DFT results

Crystal  Space group  Case  Theory  Remark  Result  experimental value
Sr8O7  P4/mmm, tetragonal  -  r2SCAN+rVV10  -  shear elastic modulus 53 GPa; Young modulus 129 GPa  -
TiV9O25  P1, triclinic  -  r2SCAN+U  -  net magnetic moment μ 0.0 μB per atom  -
Li2Mg22N7F25  P4/mmm  -  r2SCAN meta-GGA  -  shear elastic modulus 82 GPa; Young modulus 196 GPa  -
Ag2HgGeS4  I-42m, tetragonal  -  r2SCAN meta-GGA  -  atomic volume 23 A^3/atom  -
Ba2Au2Zn  Immm, orthorhombic  -  r2SCAN meta-GGA  -  ρ_calc 8.18 g/cm³; cohesive energy 3.09 eV/atom; total density of states (TDOS) at EF 0.398 per eV per atom  -
α-hafnium nitride iodide  -  -  r2SCAN meta-GGA  -  shear elastic modulus 24 GPa; Young modulus 57 GPa  -
Tl2CuVSe4  C2, monoclinic  -  r2SCAN+rVV10  -  calculated min. direct gap 1.12 eV  -
Sc2MgCu2  P4/mbm, tetragonal  -  r2SCAN meta-GGA  -  enthalpy of formation -0.2 eV/atom  -
Nb3C2Se2  P6_3mc, hexagonal  (0001) slab  r2SCAN+rVV10  -  surface energy σ 0.2 J m⁻²  -
Ti2CN  R-3m  -  DFT (PBEsol)  -  shear elastic modulus 208 GPa; Young modulus 503 GPa  Ti2CN (alloy, Fm-3m): Young's modulus 430 GPa (sound velocity)
ZrSbPS2  R3m, rhombohedral  -  HSE06 hybrid DFT  -  calculated min. direct gap 0.76 eV; calculated band gap including spin-orbit coupling 0.06 eV  -
HgAl2SiAs4  I-42m  -  r2SCAN+rVV10  -  ρ_calc 5.23 g/cm³; formation energy with respect to competing phases 23 meV/atom; cohesive energy 3.48 eV/atom  -
Ba2MgH6  Fm-3m, cubic  -  r2SCAN+rVV10  -  enthalpy of formation -0.6 eV/atom  -
NaCa2Ta3O10  P21  -  HSE06 hybrid DFT  -  calculated min. direct gap 4.31 eV  -
TlMoReO7  Cmc2_1, orthorhombic  (010) slab  r2SCAN+U+rVV10  -  ionization potential 7.7 eV  -
HgP6ON10  C2/m, monoclinic  -  r2SCAN+rVV10  -  enthalpy of formation -0.6 eV/atom  -
La7Se10  P-1  -  r2SCAN meta-GGA  -  ρ_calc 5.06 g/cm³; formation energy with respect to competing phases 80 meV/atom; cohesive energy 5.36 eV/atom; total density of states (TDOS) at EF 0.34 per eV per atom  -
LiMg7V15AsO32  Cm  -  HSE06 hybrid DFT  the magnetic order is undecided  net magnetic moment μ 0.1 μB per atom  -
Ta2Nb3O12  Pbcn  -  r2SCAN meta-GGA  -  atomic volume 18 A^3/atom  -
BaGeN2  Cmce, orthorhombic  -  r2SCAN meta-GGA  -  atomic volume 17 A^3/atom  -
Ba3Mo2O6N2  R-3m, rhombohedral  -  r2SCAN meta-GGA  -  shear elastic modulus 31 GPa; Young modulus 83 GPa  -
Ta4Bi  P4/nmm, tetragonal  -  r2SCAN meta-GGA  -  atomic volume 21 A^3/atom  -
tin tungstate  C2/c, monoclinic  -  HSE06 hybrid DFT  -  calculated min. direct gap 3.81 eV; calculated band gap including spin-orbit coupling 3.73 eV; ρ_calc 6.56 g/cm³; formation energy with respect to competing phases 64 meV/atom  SnWO4 (β (cubic), P213): band gap 2.7 eV (direct, approximate); SnWO4 (β, cubic, P213): band gap 2.6 eV
In12Ga4BiP15  I-43m, cubic  -  G0W0@r2SCAN (with r2SCAN's spin-orbit coupling added)  -  calculated smallest direct gap from G0W0 with spin-orbit coupling 1.21 eV; calculated difference between the direct and fundamental band gaps (G0W0+SOC) 0.00 eV  -
W6Re2PtC7  P-6m2, hexagonal  -  r2SCAN meta-GGA  -  ρ_calc 16.63 g/cm³; formation energy with respect to competing phases 60 meV/atom; cohesive energy 7.74 eV/atom; total density of states (TDOS) at EF 0.23 per eV per atom  -
Ga2Al7  Immm, orthorhombic  -  r2SCAN meta-GGA  -  enthalpy of formation 0.0 eV/atom  -
Sc4TeS2  Cmcm  -  r2SCAN meta-GGA  -  net magnetic moment μ 0.0 μB per atom  -
Ba4Sc3TcO12  R-3m, rhombohedral  -  r2SCAN meta-GGA  -  atomic volume 14 A^3/atom  -
Cu18MnIn9Ga7HfO36  P3m1, trigonal  -  HSE06 hybrid DFT  -  calculated bandgap energy 1.9 eV  -
Ca2SnGeTe4  R3m, rhombohedral  -  r2SCAN+rVV10  -  atomic volume 31 A^3/atom  -
praseodymium aluminate  I4/mcm, tetragonal  oxygen vacancy (VO)  the study of a defect (r2SCAN, against HSE06's band edges)  -  E_f(V_O) at EF = E_VBM + Eg/2 in the O-poor limit -1.59 eV  -
MgAl4As4Te  Pmn2_1, orthorhombic  -  r2SCAN+rVV10  -  B0 67 GPa  -